Computed values

Q: What does r2SCAN+D3(BJ) give for AgSb2Br12 (space group P-1) (+1.2% biaxial strain in the (001) plane)?
A: The unit-cell parameter a is 6.840 Å, the lattice constant b is 7.124 Å, the cell length c is 11.16 Å, the ρ_calc is 4.673 g/cc, the ⟨dNN⟩ is 2.566 Å and the shortest Br–neighbor distance in the first coordination shell is 2.512 Å.

Task: estimate the vdW-DF3-opt2 result for HfVNi4Si4 (space group Cmmm).
Answer: average volume per atom 13 Å3/atom

Q: What does PBEsol give for rhombohedral Sc3GaAl3N7 (space group R3m, No. 160) (under uniaxial strain of +2% in the [1-100] direction)?
A: The average volume per atom is 10 Å3/atom.

Q: What does r2SCAN give for monoclinic Co3Pt2Cu (space group C2/m, No. 12) (ε_biax = -2.25% in the (001) plane)?
A: The unit-cell parameter a is 8.268 Å, the lattice constant b is 2.611 Å, the cell length c is 7.504 Å, the ρ_calc is 14.03 g/cc, the ⟨dNN⟩ is 2.491 Å and the shortest Pt–neighbor distance in the first coordination shell is 2.576 Å.

Q: What does LDA give for tetragonal Mo8Ni (space group I4/mmm, No. 139)?
A: The electronic density of states near the Fermi level (within about 0.2 eV) is 1.087 states/eV per atom.

Q: What does PBEsol give for tetragonal Mn2IrCo2PdGa2 (space group P-4m2, No. 115)?
A: The electronic density of states near the Fermi level (within about 0.2 eV) is 0.389 states/eV per atom, the near-EF spin polarization is 60.44 % and the largest on-site spin moment is 3.124 Bohr magnetons.

Task: estimate the HSE06+D3 result for orthorhombic zirconium trisulfide (space group Cmcm, No. 63) (under uniaxial strain of +1% in the [001] direction).
Answer: average volume per atom 22 Å3/atom

Q: What does HSE06+D3 give for rhombohedral CH6BF4N3 (space group R3m, No. 160) (P = 1 GPa) (remark: doubtful: the pseudopotential, basis or grid may have caused an error)?
A: The average volume per atom is 8 Å3/atom.
Experimentally, CH6BF4N3 (R3m) at ambient pressure has a volume of 9.73 Å³/atom (diffraction).

Q: What does HISS give for monoclinic NbIr2 (space group C2/m, No. 12)?
A: The electronic density of states near the Fermi level (within about 0.2 eV) is 0.608 states/eV per atom.

Q: What does BEEF-vdW give for monoclinic HfMoSn2S8 (space group C2/m, No. 12)?
A: The calculated energy gap is 0.0 eV.

Q: What does r2SCAN+D3(BJ) give for trigonal ordered Ti0.25Zr0.75S0.25Se1.75 (space group P3m1, No. 156) (ε_biax = +2.4% in the (0001) plane)?
A: The average volume per atom is 25 Å3/atom.

Task: estimate the MACE-MPA-0 (machine-learned potential) result for rhombohedral Ta6V6PdPt3 (space group R3, No. 146).
Answer: average volume per atom 16 Å3/atom

Task: estimate the PBEsol result for trigonal LuAgMo2O8 (space group P-3m1, No. 164).
Answer: average volume per atom 16 Å3/atom

Q: What does PET-OMAD-S+D3(BJ) (machine-learned potential) give for C18H10S4 (space group P-1)?
A: The average volume per atom is 11 Å3/atom.

Task: estimate the PBEsol result for Au2In4Sb (space group I4mm).
Answer: electronic density of states near the Fermi level (within about 0.2 eV) 0.399 states/eV per atom

Task: estimate the r2SCAN result for cubic Zr3Ru (space group Pm-3n, No. 223).
Answer: electronic density of states near the Fermi level (within about 0.2 eV) 1.341 states/eV per atom

Q: What does HSE06 give for a 2D form of cadmium(II) bromide (uniaxial strain εyy = +2%, y in-plane and ⊥ shortest lattice vector)?
A: The calculated energy gap is 4.2 eV.

Task: estimate the PBEsol result for CrAu3 (space group P63/mmc) (spins parallel).
Answer: average volume per atom 16 Å3/atom

Task: estimate the HSEsol result for zeta phase FeZn13.
Answer: electronic density of states near the Fermi level (within about 0.4 eV) 0.202 states/eV per atom

Q: What does HSE12 give for tetragonal gadolinium orthoarsenate (space group I41/a, No. 88) (in the unit cell of GdTaO4)?
A: The electron effective mass is 0.42 m_e.

Task: estimate the SG4 result for triclinic Ta2SnS6 (space group P1, No. 1) (Cm configuration) (remark: doubtful: it includes the strain energy of another functional's geometry).
Answer: energy relative to the ordered C2/m structure 3.847 meV/atom

Task: estimate the r2SCAN result for Rb2HgF6 (space group Fm-3m) (+1.6% uniaxial strain along [001], other dimensions held).
Answer: E_strain -0.193 meV/atom and longitudinal stress in uniaxial tension (+) or compression (−) 0.264 GPa

Q: What does HSE06 give for MgInMnCl6 (space group P312)?
A: The calculated energy gap is 0.0 eV.

Task: estimate the HSE06 result for rhombohedral CdCr2VO6 (space group R3, No. 146) (under uniaxial strain of +2% in the [11-20] direction).
Answer: largest on-site spin moment 2.616 Bohr magnetons